First-principles data

1. MnFeS<sub>2</sub> (space group #115), -1.5% biaxial strain parallel to (001), zero out-of-plane strain: rev-vdW-DF2+SOC (remark: not the ground state; doubtful) DOS near E<sub>F</sub> (about ±0.2 eV) 0.778 states/eV per atom, largest local magnetic moment (spin contribution) 2.348 μ_B, largest orbital moment magnitude on any atom 0.014 μ_B
2. LiYbMn<sub>2</sub>P<sub>2</sub> (space group #164): LDA (remark: not the ground state; doubtful: differences from other cells or methods may come from unequal k-meshes, smearings or other settings) DOS near E<sub>F</sub> (about ±0.2 eV) 0.697 states/eV per atom
3. FeIr<sub>6</sub>Cu (space group #123), uniaxial strain ∥ [110]: -2.4%: PBEsol DOS near E<sub>F</sub> (about ±0.2 eV) 1.326 states/eV per atom, near-E<sub>F</sub> spin polarization 18.41 %, largest local magnetic moment (spin contribution) 2.284 μ_B, total energy per atom referenced to zero strain 11.25 meV atom⁻¹, uniaxial stress σ (positive in tension) -11.26 GPa
4. nickel oxide (NiO) (space group #225), -0.8% (001) biaxial strain: PBEsol (remark: not the ground state) DOS near E<sub>F</sub> (about ±0.2 eV) 0.890 states/eV per atom, mean magnitude of the group velocity on the Fermi surface 3.691 10⁵ m/s, near-E<sub>F</sub> spin polarization -21.01 %, largest local magnetic moment (spin contribution) 0.879 μ_B [observed: unstrained NiO (Fm-3m): ordered moment 2.2 μB (for Ni, 300 K, magnetic X-ray scattering)]
5. Zr<sub>2</sub>Te (space group #63), +3% (010) biaxial strain: rMS-RPBEl DOS near E<sub>F</sub> (about ±0.2 eV) 0.737 states/eV per atom
6. diniobium carbide (Nb<sub>2</sub>C) (space group #164), [1-100]–[11-20] shear strain: +3.6%: BLYP DOS near E<sub>F</sub> (about ±0.2 eV) 0.493 states/eV per atom, mean magnitude of the group velocity on the Fermi surface 2.841 10⁵ m/s
7. Zr<sub>2</sub>Ru<sub>6</sub>C (space group #225), constrained to the Ti<sub>2</sub>Ru<sub>6</sub>C lattice: r2SCAN DOS near E<sub>F</sub> (about ±0.2 eV) 0.683 states/eV per atom
8. Ga4BAs4Sb (space group R3m): r2SCAN DOS near E<sub>F</sub> (about ±0.2 eV) 0.044 states/eV per atom